Compound	Space group	System	measured	Method	Remark	Average volume per atom [A^3/atom]
Ba2O6RuSn	#123	-	-	PET-OMat-S (machine-learned potential)	-	14.0
AsBrHgSr	#25	-	-	DFT (LDA)	doubtful: it relaxed to a cell whose proportions differ from the given one's by over 8%	25.8
ordered W0.75Mo0.25Se0.75Te1.25	#6	-	-	PBE+D3(BJ)	-	23.1
Ni2Pd	#71	(010) in-plane biaxial strain of -2%	-	SevenNet-l3i5 (machine-learned potential)	-	12.4
ordered In0.5Ga0.5Se	#156	-	-	r2SCAN+D3(BJ)	-	27.0
Li2SrSiO4	P3121	at 10 GPa	-	PET-OMat-S (machine-learned potential)	-	10.6
CoSiV	#38	(001) in-plane biaxial strain of +3%	unstrained CoSiV (Pnma): volume = 12.23 Å³/atom (293 K, diffraction)	PET-MAD-S 1.6 (machine-learned potential)	-	12.0
BaSrZr2O6	Cmmm	-	-	DFT-PBEsol	-	14.3
ordered Cd0.8Zn0.2Se0.2S0.8	#8	uniaxial [010] strain of +2.4%	-	BLYP	-	26.6
MoN2Ti	#187	(0001) in-plane biaxial strain of -1%	-	DFT-PBEsol	-	9.5
Al2O6SnSr	#121	external pressure of 6 GPa	-	DFT-PBEsol	-	10.0
ScAlO3	C2/m	-1.5% biaxial strain in the (001) plane	unstrained ScAlO3 (Pnma): volume = 9.30 Å³/atom (283 K, diffraction)	DFT-PBE	-	10.5